Simulation summary

With DFT-PBEsol, we obtain for rock-salt lanthanum monophosphide a volume per atom of 27 A^3/atom. In the lab, it shows a volume of 27.18 Å³/atom (diffraction).